Calculated properties

GaAlN2 (space group P3m1), (11-20) surface, 9.4 Å film; PBE+D3; theoretical lowest direct band-gap energy E_dir: 2.333 eV
trigonal ordered In₀.₅Al₀.₅P(112̄0) surface (space group P3m1, No. 156), thickness t = 4.0 Å; HSE06; theoretical lowest direct band-gap energy E_dir: 2.953 eV [measured: In0.5Al0.5P (alloy, F-43m): smallest direct gap 2.69 eV (film, 5 K)]
trigonal scandium copper sulfide ScCuS₂(112̄0) surface (space group P3m1, No. 156), thickness t = 5.6 Å; PBEsol; theoretical lowest direct band-gap energy E_dir: 1.073 eV [measured: bulk ScCuS2 (P3m1): smallest direct gap 2.3 eV (optical absorption)]
GaTaC2 (space group R3m); PBE0@PBE; theoretical lowest direct band-gap energy E_dir: 3.133 eV
indium gallium aluminum arsenide InGaAlAs₃, film, in (010) orientation,, approximately 10 Å in thickness, {100}-oriented with respect to the parent tetragonal axes; HSE06@PBE; theoretical lowest direct band-gap energy E_dir: 1.553 eV
monoclinic Br₂InNbP₂ (space group Pm, No. 6); HSE06@PBE; theoretical lowest direct band-gap energy E_dir: 1.362 eV
Pb2SSe (space group P4/mmm), (110) surface, 12.0 Å film; TPSS; theoretical lowest direct band-gap energy E_dir: 1.044 eV [measured: bulk PbS0.5Se0.5 (alloy, Fm-3m): band gap 0.33 eV (300 K)]
monoclinic LiO₂Y; HSE06@PBE; theoretical lowest direct band-gap energy E_dir: 5.880 eV
potassium tin arsenide KSnAs, film, in (101̄0) orientation,, approximately 7 Å thick; PBE0@PBE; theoretical lowest direct band-gap energy E_dir: 1.735 eV
monoclinic ordered Zr₀.₅Ti₀.₅PCl (space group Pm, No. 6), free-standing 2D crystal, 3-layer stack; r²SCAN+D3(BJ); theoretical lowest direct band-gap energy E_dir: 0.878 eV
rutile TiO2 (space group P42/mnm), (110) surface, 9.7 Å film; PBE0+D3(BJ)-ATM; theoretical lowest direct band-gap energy E_dir: 3.655 eV [measured: bulk TiO2 (rutile, P42/mnm): smallest direct gap 3.2 eV]
rhombohedral ordered Ga₀.₇₅Al₀.₂₅P₀.₇₅As₀.₂₅ (space group R3m, No. 160); PBE; theoretical lowest direct band-gap energy E_dir: 1.457 eV
wurtzite CdS(112̄0) surface (space group P6₃mc, No. 186), thickness t = 4.1 Å; PBEsol+D3; theoretical lowest direct band-gap energy E_dir: 2.600 eV [measured: bulk CdS (P63mc): band gap 2.58 eV (at 1.3 K)]
monoclinic ordered In₀.₅Ga₀.₅Se (space group Pm, No. 6), free-standing 2D crystal, 2-layer stack; HSE06@PBE; theoretical lowest direct band-gap energy E_dir: 1.878 eV
In2SeS (space group R3m), sheet, 1 layer; PBE; theoretical lowest direct band-gap energy E_dir: 1.805 eV
GaN, (110) film, about 11 Å thick, with In for the outermost Ga; PBE0@PBE; theoretical lowest direct band-gap energy E_dir: 1.916 eV